Simulation summary

According to r²SCAN, InPd3Sr2Ge4 [P-4m2, no. 115] has a G-modulus of 31.3 GPa, a Young modulus of 83.6 GPa, a Poisson's ratio of 0.33, a density of 7.22 g/cm3, a bulk modulus of 83.6 GPa and a Ranganathan–Ostoja-Starzewski anisotropy index of 0.24.

At the r²SCAN level, Nb5Ta3 [P4/mmm, no. 123] shows a G-modulus of 41.2 GPa, a Young modulus of 115 GPa, a Poisson's ratio of 0.40, a density of 11.6 g/cm3, a bulk modulus of 184 GPa and a Ranganathan–Ostoja-Starzewski anisotropy index of 0.35.

According to r²SCAN+U, NiRb3F7 [P4/mbm, no. 127] has a G-modulus of 13.4 GPa, a Young modulus of 35.2 GPa, a Poisson's ratio of 0.31, a density of 4.05 g/cm3, a bulk modulus of 30.8 GPa and a Ranganathan–Ostoja-Starzewski anisotropy index of 2.8.

According to r²SCAN, PdNiTi4 [P4/mmm, no. 123] has a G-modulus of 61.9 GPa, a Young modulus of 164 GPa, a Poisson's ratio of 0.32, a density of 6.50 g/cm3, a bulk modulus of 151 GPa and a Ranganathan–Ostoja-Starzewski anisotropy index of 0.87.

According to r²SCAN+rVV10, La4SbAsS2 [P2/m] has a G-modulus of 41.5 GPa, a Young modulus of 105 GPa, a Poisson's ratio of 0.26, a density of 5.92 g/cm3, a bulk modulus of 73.3 GPa and a Ranganathan–Ostoja-Starzewski anisotropy index of 1.4.

According to r²SCAN+rVV10, Bi3Sn3La8 [C2, no. 5] has a G-modulus of 26.7 GPa, a Young modulus of 68.5 GPa, a Poisson's ratio of 0.28, a density of 7.35 g/cm3, a bulk modulus of 52.3 GPa and a Ranganathan–Ostoja-Starzewski anisotropy index of 0.18.

According to r²SCAN, Fe5Ta [F-43m, no. 216] has a G-modulus of 105 GPa, a Young modulus of 265 GPa, a Poisson's ratio of 0.26, a density of 9.98 g/cm3, a bulk modulus of 182 GPa and a Ranganathan–Ostoja-Starzewski anisotropy index of 0.09.

At the r²SCAN+rVV10 level, VSrRbS4 [P21/m, no. 11] shows a G-modulus of 8.6 GPa, a Young modulus of 22.6 GPa, a Poisson's ratio of 0.32, a density of 3.08 g/cm3, a bulk modulus of 19.7 GPa and a Ranganathan–Ostoja-Starzewski anisotropy index of 4.2.

According to r²SCAN+rVV10, HfSe2 [R-3m, no. 166] has a G-modulus of 18.4 GPa, a Young modulus of 46.8 GPa, a Poisson's ratio of 0.27, a density of 7.20 g/cm3, a bulk modulus of 26.9 GPa and a Ranganathan–Ostoja-Starzewski anisotropy index of 10. Experiment gives HfSe2 (P-3m1) a density of 7.46 g/cm³.

According to r²SCAN, MoWB2 [I41md, no. 109] has a G-modulus of 219 GPa, a Young modulus of 543 GPa, a Poisson's ratio of 0.24, a density of 12.1 g/cm3, a bulk modulus of 344 GPa and a Ranganathan–Ostoja-Starzewski anisotropy index of 0.10.

At the r²SCAN level, NdNiSi2 [Cmcm] shows a G-modulus of 73.5 GPa, a Young modulus of 184 GPa, a Poisson's ratio of 0.25, a density of 6.26 g/cm3, a bulk modulus of 122 GPa and a Ranganathan–Ostoja-Starzewski anisotropy index of 0.24.

At the r²SCAN level, Rh8Fe [I4/mmm, no. 139] shows a G-modulus of 141 GPa, a Young modulus of 358 GPa, a Poisson's ratio of 0.27, a density of 11.9 g/cm3, a bulk modulus of 263 GPa and a Ranganathan–Ostoja-Starzewski anisotropy index of 0.40.

At the r²SCAN level, Al3Y2Si [Pmm2, no. 25] shows a G-modulus of 50.2 GPa, a Young modulus of 123 GPa, a Poisson's ratio of 0.22, a density of 3.77 g/cm3, a bulk modulus of 63.7 GPa and a Ranganathan–Ostoja-Starzewski anisotropy index of 1.9.

According to r²SCAN, NiMn3 [I4/mmm, no. 139] has a G-modulus of 59.7 GPa, a Young modulus of 152 GPa, a Poisson's ratio of 0.27, a density of 6.95 g/cm3, a bulk modulus of 110 GPa and a Ranganathan–Ostoja-Starzewski anisotropy index of 2.6.

At the r²SCAN+rVV10 level, RhBaSb2 [Cmcm, no. 63] shows a G-modulus of 31.6 GPa, a Young modulus of 82.4 GPa, a Poisson's ratio of 0.30, a density of 7.44 g/cm3, a bulk modulus of 68.9 GPa and a Ranganathan–Ostoja-Starzewski anisotropy index of 0.10.

At the r²SCAN level, Al2MnSc6 [P-62m, no. 189] shows a G-modulus of 34.4 GPa, a Young modulus of 88.0 GPa, a Poisson's ratio of 0.28, a density of 3.22 g/cm3, a bulk modulus of 65.9 GPa and a Ranganathan–Ostoja-Starzewski anisotropy index of 0.79.

At the r²SCAN level, CuFeLa2C [P4/mmm, no. 123] shows a G-modulus of 38.2 GPa, a Young modulus of 98.6 GPa, a Poisson's ratio of 0.29, a density of 6.45 g/cm3, a bulk modulus of 78.5 GPa and a Ranganathan–Ostoja-Starzewski anisotropy index of 1.9.

According to r²SCAN+U, CaMn3P4O14 [P21/c, no. 14] has a G-modulus of 42.6 GPa, a Young modulus of 111 GPa, a Poisson's ratio of 0.30, a density of 3.51 g/cm3, a bulk modulus of 89.5 GPa and a Ranganathan–Ostoja-Starzewski anisotropy index of 0.29.

According to r²SCAN+rVV10, PtBa5As2O [Cmc21, no. 36] has a G-modulus of 15.3 GPa, a Young modulus of 39.7 GPa, a Poisson's ratio of 0.30, a density of 6.01 g/cm3, a bulk modulus of 29.7 GPa and a Ranganathan–Ostoja-Starzewski anisotropy index of 1.5.

At the r²SCAN level, Al2Ni3Ti [P-3m1, no. 164] shows a G-modulus of 78.4 GPa, a Young modulus of 205 GPa, a Poisson's ratio of 0.31, a density of 6.28 g/cm3, a bulk modulus of 179 GPa and a Ranganathan–Ostoja-Starzewski anisotropy index of 1.1.

At the r²SCAN level, Mg4ScY3 [P4/mmm, no. 123] shows a G-modulus of 27.9 GPa, a Young modulus of 69.5 GPa, a Poisson's ratio of 0.25, a density of 3.19 g/cm3, a bulk modulus of 45.8 GPa and a Ranganathan–Ostoja-Starzewski anisotropy index of 2.6.

According to r²SCAN, MnFeAlB2 [Amm2] has a G-modulus of 149 GPa, a Young modulus of 355 GPa, a Poisson's ratio of 0.19, a density of 5.76 g/cm3, a bulk modulus of 193 GPa and a Ranganathan–Ostoja-Starzewski anisotropy index of 0.11.

According to r²SCAN, BaMg4Si3 [P4/mmm] has a G-modulus of 47.9 GPa, a Young modulus of 112 GPa, a Poisson's ratio of 0.16, a density of 2.90 g/cm3, a bulk modulus of 55.4 GPa and a Ranganathan–Ostoja-Starzewski anisotropy index of 0.03.

At the r²SCAN level, CaCu3Zn2 [P6/mmm] shows a G-modulus of 41.9 GPa, a Young modulus of 109 GPa, a Poisson's ratio of 0.30, a density of 6.41 g/cm3, a bulk modulus of 89.6 GPa and a Ranganathan–Ostoja-Starzewski anisotropy index of 0.10.

At the r²SCAN+rVV10 level, C26H14Cl2N2O4 [P-1, no. 2] shows a G-modulus of 12.8 GPa, a Young modulus of 32.9 GPa, a Poisson's ratio of 0.28, a density of 1.61 g/cm3, a bulk modulus of 12.6 GPa and a Ranganathan–Ostoja-Starzewski anisotropy index of 25.

According to r²SCAN, CrVB2 [Amm2, no. 38] has a G-modulus of 237 GPa, a Young modulus of 564 GPa, a Poisson's ratio of 0.19, a density of 6.03 g/cm3, a bulk modulus of 303 GPa and a Ranganathan–Ostoja-Starzewski anisotropy index of 0.11.

According to r²SCAN, Al3ZnSc2 [Fmmm, no. 69] has a G-modulus of 73.3 GPa, a Young modulus of 173 GPa, a Poisson's ratio of 0.18, a density of 3.64 g/cm3, a bulk modulus of 87.3 GPa and a Ranganathan–Ostoja-Starzewski anisotropy index of 0.20.

According to r²SCAN+rVV10, C9H7N5 [P-1, no. 2] has a G-modulus of 5.1 GPa, a Young modulus of 13.5 GPa, a Poisson's ratio of 0.33, a density of 1.49 g/cm3, a bulk modulus of 12.7 GPa and a Ranganathan–Ostoja-Starzewski anisotropy index of 3.5.

At the r²SCAN+rVV10 level, BiTlPo2 [R-3m, no. 166] shows a G-modulus of 19.1 GPa, a Young modulus of 48.1 GPa, a Poisson's ratio of 0.26, a density of 9.43 g/cm3, a bulk modulus of 33.2 GPa and a Ranganathan–Ostoja-Starzewski anisotropy index of 3.2.

At the r²SCAN level, Ga4Cu2YCa [Amm2, no. 38] shows a G-modulus of 50.1 GPa, a Young modulus of 125 GPa, a Poisson's ratio of 0.24, a density of 6.26 g/cm3, a bulk modulus of 80.2 GPa and a Ranganathan–Ostoja-Starzewski anisotropy index of 0.56.

At the r²SCAN level, GaV4S8 [F-43m] shows a G-modulus of 50.6 GPa, a Young modulus of 126 GPa, a Poisson's ratio of 0.24, a density of 3.85 g/cm3, a bulk modulus of 81.3 GPa and a Ranganathan–Ostoja-Starzewski anisotropy index of 0.12. In the lab, GaV4S8 (F-43m) shows a bulk modulus of 116.3 GPa (single crystal, 295 K, single-crystal synchrotron X-ray diffraction in a diamond anvil cell).

According to r²SCAN, V4InGeN2 [P-6m2] has a G-modulus of 75.7 GPa, a Young modulus of 191 GPa, a Poisson's ratio of 0.26, a density of 6.84 g/cm3, a bulk modulus of 134 GPa and a Ranganathan–Ostoja-Starzewski anisotropy index of 0.19.